Computed values

Al3P3N8 (space group R-3m) by PET-OMAD-S (machine-learned potential) => isotropic shear modulus μ (Hill approximation) 240.4 GPa, Hill Young's modulus EH 559.6 GPa, single-crystal elastic constant C11 622.5 GPa, single-crystal elastic constant C12 107.9 GPa, single-crystal elastic constant C13 85.90 GPa, single-crystal elastic constant C33 693.4 GPa
AgCrP2Se6, freestanding sheet, +3.6% uniaxial strain in its plane, at right angles to a shortest lattice vector by GGA-PBEsol => maximum atom-resolved spin moment 2.684 μB, strain energy 6.064 meV/atom, 2D uniaxial stress σ (positive in tension) 1.603 N/m
orthorhombic In3GaPSb2As (space group Pmm2) by r²SCAN (remark: without LO-TO splitting) => ω_max(Γ) 301 cm⁻¹
TaVN2 (space group P-6) by r²SCAN => E_form -1.23 eV/atom
rhombohedral HfZr2Al2N5 (space group R-3m) by vdW-DF-cx => electronic density of states near the Fermi level (within about 0.2 eV) 0.233 states/eV per atom
Bi2Te3, sheet, +1% biaxial strain in its plane by HSE03 => calculated bandgap 1.22 eV
orthorhombic GaBP2 (space group I212121) by WC => electron effective mass 0.28 m_0
Ba2TiSnO6 (space group Pmm2) by r²SCAN => atomic volume 13.6 Å^3/atom
trigonal PbGeCl6 (space group P312) by revPBE (remark: doubtful: it includes the strain energy of another functional's geometry) => E_form -1.01 eV/atom
Ti6CN5 (space group P2/m), +2.25% shear strain between [010] and [100] by LDA => electronic density of states near the Fermi level (within about 0.4 eV) 0.375 states/eV per atom
cubic Ag3CdNiSe4 (space group P-43m), spins alternating (111) planes by GGA-PBEsol (remark: doubtful: it includes the strain energy of another functional's geometry) => total energy minus that of the run with ferromagnetic starting moments -1.44 meV per Ni atom
orthorhombic GaVO4 (space group Cmmm) by GW (G0W0 from PBE) => calculated Eg (direct) 1.570 eV
tetragonal SrZrO3 (space group P4/mbm) by LAK => calculated bandgap 4.00 eV
tetragonal SnOS (space group P4/nmm) by WC => min. optical phonon freq. at Γ (imag. as negative) -52.18 cm⁻¹
cubic Mg2CuCd (space group Fm-3m) by SevenNet-0 (machine-learned potential) => E_form -0.05 eV/atom
Y2Sc4InN7 (space group I4mm) by vdW-DF2 (remark: doubtful: it includes the strain energy of another functional's geometry) => E_form -1.73 eV/atom
orthorhombic WMoO6 (space group Pmm2), +0.5% biaxial strain in the (010) plane by GGA-PBE (remark: doubtful: the gap is so narrow that the bands may be inverted) => electron effective mass 0.23 m_0
tetragonal K2MgH4 (space group I4/mmm) by GW (G0W0 from PBE) => calculated bandgap 5.80 eV
orthorhombic YSc2N3 (space group Cmcm), -0.75% uniaxial strain along [010] by r²SCAN => hole eff. mass (directional harmonic avg.) 0.363 m_0, strain energy 0.218 meV/atom, uniaxial stress (tension positive) -0.622 GPa
monoclinic BaNiC2O6 (space group C2/m) by PBE+U => E_form -2.15 eV/atom
SiGe (space group Cm) by GGA-PBEsol => min. optical phonon freq. at Γ (imag. as negative) 85.88 cm⁻¹
orthorhombic InVO4 (space group Cmmm) by LDA => atomic volume 11.0 Å^3/atom; vs experiment: InVO4 (Cmcm): volume = 13.53 Å³/atom (diffraction)
orthorhombic CoNi7Al8 (space group Pmmm) by EAM (force field) (remark: without LO-TO splitting) => ω_max(Γ) 396 cm⁻¹
BiCl3, freestanding sheet by SevenNet-0+D3(BJ) (machine-learned potential) => min. optical phonon freq. at Γ (imag. as negative) -31.68 cm⁻¹
KRbH2 (space group P4/mmm) by vdW-DF-C09 => hole eff. mass (directional harmonic avg.) 0.454 m_0, isotropic shear modulus μ (Hill approximation) 12.33 GPa, Hill Young's modulus EH 29.55 GPa, single-crystal elastic constant C11 57.20 GPa, single-crystal elastic constant C12 -4.28 GPa
rhombohedral LaFeSe3 (space group R3m) by GGA-PBE (remark: doubtful) => maximum atom-resolved spin moment 2.839 μB
monoclinic CdZn2O3 (space group Cm), +2% uniaxial strain along [010] by PW91 => calculated bandgap 0.24 eV
monoclinic MnPt3O8 (space group C2/m), +1.5% biaxial strain in the (001) plane, other dimensions held by GGA-PBE => electronic density of states near the Fermi level (within about 0.4 eV) 0.300 states/eV per atom, spin polarization near EF 16.88 %, maximum atom-resolved spin moment 2.764 μB, strain energy 6.452 meV/atom, average in-plane normal stress (+ tensile, − compressive) 6.431 GPa
Sc3LaN (space group Pm-3m) by PET-OMat-S (machine-learned potential) => atomic volume 20.4 Å^3/atom
Pd by PW91 => atomic volume 15.3 Å^3/atom; vs experiment: volume = 14.75 Å³/atom (diffraction)
hexagonal TaMoC2 (space group P-6m2), at 3 GPa by GGA-PBEsol => total density of states (TDOS) at EF 0.368 states/eV per atom, average band velocity magnitude at EF 4.729 10⁵ m/s
In2AlP2Sb (space group P3m1), on the lattice of In2AlAs2Sb by GGA-PBE (remark: doubtful) => electronic density of states near the Fermi level (within about 0.2 eV) 0.055 states/eV per atom